Computed values

When Zn5S4Te in Cm is calculated with HSE06@PBE, the calculated maximum gap around the Fermi energy is 1.048 eV and the calculated E_gap (HOMO-LUMO) is 1.048 eV. When a sheet of Sb4SeTe5 is calculated with HSE06@PBE, the calculated maximum gap around the Fermi energy is 0.932 eV and the calculated E_gap (HOMO-LUMO) is 0.932 eV. When ordered InSe0.75S0.25 in P3m1, No. 156 is calculated with PBE+D3(BJ), the calculated maximum gap around the Fermi energy is 0.359 eV and the calculated E_gap (HOMO-LUMO) is 0.359 eV. When Li16BC15 in Fmm2, No. 42 is calculated with DFT-LDA, the calculated maximum gap around the Fermi energy is 1.899 eV and the calculated E_gap (HOMO-LUMO) is 0.705 eV. When ZnSn3O4 in I4mm is calculated with HSE03, the calculated maximum gap around the Fermi energy is 1.715 eV and the calculated E_gap (HOMO-LUMO) is 1.715 eV. Experimentally, Mg0.5Zn0.5O (alloy, P63mc) has a band gap of 4.5 eV (film). We ran DFT-LDA on ordered Mg0.5Zn0.5O in Cm, No. 8 and found that its calculated maximum gap around the Fermi energy is 2.008 eV and its calculated E_gap (HOMO-LUMO) is 2.008 eV. When Ga_{In} (site 1 of 3) in ScIn3O6 in R3, No. 146 (1 out of 9) is calculated with HSEsol, the calculated maximum gap around the Fermi energy is 3.441 eV and the calculated E_gap (HOMO-LUMO) is 3.441 eV. When ZnAlInSe4 in I-4 is calculated with B3LYP, the calculated maximum gap around the Fermi energy is 3.004 eV and the calculated E_gap (HOMO-LUMO) is 3.004 eV. When B4NP3 in Pmm2, No. 25 is calculated with HSE06 hybrid DFT, the calculated maximum gap around the Fermi energy is 1.498 eV and the calculated E_gap (HOMO-LUMO) is 1.498 eV. When ordered Sn0.5Ge1.5SiN4 in Pm, No. 6 is calculated with LAK, the calculated maximum gap around the Fermi energy is 3.024 eV and the calculated E_gap (HOMO-LUMO) is 3.024 eV. When neutral V_{C} (site 7 of 8) in TiSiC2 in P1, No. 1 (48-atom host supercell) is calculated with r2SCAN meta-GGA (remark: doubtful: the moment doesn't fit the electron count, so bands are partly filled on this k-mesh), the calculated maximum gap around the Fermi energy is 0.401 eV and the calculated E_gap (HOMO-LUMO) is 0.000 eV. We ran DFT (PBEsol) on Bi_{Mg} in ordered Mg0.75Zn0.25O in Pm-3m, No. 221 (doped with 16.7% bismuth) and found that its calculated maximum gap around the Fermi energy is 1.504 eV and its calculated E_gap (HOMO-LUMO) is 0.000 eV. When Sb substituting for Ge (site 2 of 2) in Ge3SiO8 in C2 (1 in 6) is calculated with DFT (PBE), the calculated maximum gap around the Fermi energy is 1.832 eV and the calculated E_gap (HOMO-LUMO) is 0.611 eV. When Na2MgC2O6 in R-3, No. 148 is calculated with r2SCANh, the calculated maximum gap around the Fermi energy is 6.303 eV and the calculated E_gap (HOMO-LUMO) is 6.303 eV. When ordered PbZr0.5Ti0.5O3 in P4mm, No. 99 is calculated with DFT (PBEsol), the calculated maximum gap around the Fermi energy is 1.710 eV and the calculated E_gap (HOMO-LUMO) is 1.710 eV. Experimentally, undoped CrO3 (Ama2) has a band gap of 2.0 eV. When neutral V_{Cr} in CrO3 in Ama2, No. 40 (32-atom host supercell) is calculated with rVV10, the calculated maximum gap around the Fermi energy is 0.723 eV and the calculated E_gap (HOMO-LUMO) is 0.342 eV. Experimentally, InGaZnO4 (R-3m) has a band gap of 3.27 eV (powder, optical gap). We ran RPBE on InGaZnO4 in R3m and found that its calculated maximum gap around the Fermi energy is 1.500 eV and its calculated E_gap (HOMO-LUMO) is 1.500 eV. When neutral V_{O} (site 2 of 3) in Pb2TiSnO6 in I4mm, No. 107 (30-atom host supercell) is calculated with DFT-LDA, the calculated maximum gap around the Fermi energy is 1.720 eV and the calculated E_gap (HOMO-LUMO) is 1.720 eV. When neutral B_{Ga} in GaBN2 in P3m1, No. 156 (36-atom host supercell) is calculated with WC, the calculated maximum gap around the Fermi energy is 3.410 eV and the calculated E_gap (HOMO-LUMO) is 3.410 eV. When NbVMoO8 in Cm, No. 8 is calculated with PBE0, the calculated maximum gap around the Fermi energy is 2.923 eV and the calculated E_gap (HOMO-LUMO) is 2.923 eV. We ran HSE06@PBE on neutral In_{Ga} in InGaMgO4 in R3m, No. 160 (28-atom host supercell) and found that its calculated maximum gap around the Fermi energy is 3.558 eV and its calculated E_gap (HOMO-LUMO) is 3.558 eV. When a neutral Se vacancy (site 5 of 7) in Te5Se7 in P1 (36-atom cell) is calculated with PBEsol+D3(BJ), the calculated maximum gap around the Fermi energy is 0.242 eV and the calculated E_gap (HOMO-LUMO) is 0.000 eV. When undoped HfS1.2Se0.8 (alloy, CdI2-type layered hexagonal, P-3m1) is measured, the band gap is 1.66 eV (300 K, optical absorption). When Zr_{Hf} (site 4 of 5) in ordered HfS1.2Se0.8 in P3m1, No. 156 (1 out of 15) is calculated with HSE06@PBE, the calculated maximum gap around the Fermi energy is 0.912 eV and the calculated E_gap (HOMO-LUMO) is 0.912 eV. When Ge2Si in P3m1 is calculated with DFT (PBE), the calculated maximum gap around the Fermi energy is 0.423 eV and the calculated E_gap (HOMO-LUMO) is 0.423 eV. We ran DFT (PBEsol) on N_{O} (next to 2 Ti) in BaPbTi2O6 in I4mm, No. 107 (1 out of 24) and found that its calculated maximum gap around the Fermi energy is 1.123 eV and its calculated E_gap (HOMO-LUMO) is 0.323 eV. We ran DFT (PBE) on ordered Na0.5Li0.5NbO3 in R3, No. 146 and found that its calculated maximum gap around the Fermi energy is 3.193 eV and its calculated E_gap (HOMO-LUMO) is 3.193 eV. When neutral Al_{i} in ordered In0.5Ga0.5AlO3 in R3, No. 146 (40-atom host supercell) is calculated with DFT (PBE), the calculated maximum gap around the Fermi energy is 2.129 eV and the calculated E_gap (HOMO-LUMO) is 0.000 eV. As measured, ZrTiO4 (alloy, Pbcn) has a band gap of 3.65 eV (diffuse reflectance at room temperature). We ran HSE03 on ZrTiO4 in C2/m and found that its calculated maximum gap around the Fermi energy is 4.771 eV and its calculated E_gap (HOMO-LUMO) is 4.771 eV. In the lab, PbSe (Fm-3m) shows a band gap of 0.26 eV (rocksalt, direct). We ran DFT (PBE) on rock-salt PbSe and found that its calculated maximum gap around the Fermi energy is 0.252 eV and its calculated E_gap (HOMO-LUMO) is 0.252 eV. Experimentally, AlAs (cubic, F-43m) has a band gap of 2.16 eV (indirect). When WZ AlAs is calculated with B3LYP, the calculated maximum gap around the Fermi energy is 3.054 eV and the calculated E_gap (HOMO-LUMO) is 3.054 eV. In experiments on undoped CdCr2Se4 (spinel, Fd-3m), the band gap is 1.3 eV (298 K, approximate). When Au substituting for Cd in CdCr2Se4 in I41/amd (1 in 4) is calculated with mBJ (remark: doubtful: the moment doesn't fit the electron count, so bands are partly filled on this k-mesh), the calculated maximum gap around the Fermi energy is 0.724 eV and the calculated E_gap (HOMO-LUMO) is 0.000 eV. We ran HSE06 hybrid DFT on N_{O} (next to 3 Mn) in Cd2Mn3O8 in P63mc, No. 186 (1 out of 16) (remark: doubtful) and found that its calculated maximum gap around the Fermi energy is 1.000 eV, its calculated E_gap (HOMO-LUMO) is 1.000 eV, its M_tot per cell is 17 Bohr magnetons and its maximum local spin moment is 3.045 Bohr magnetons.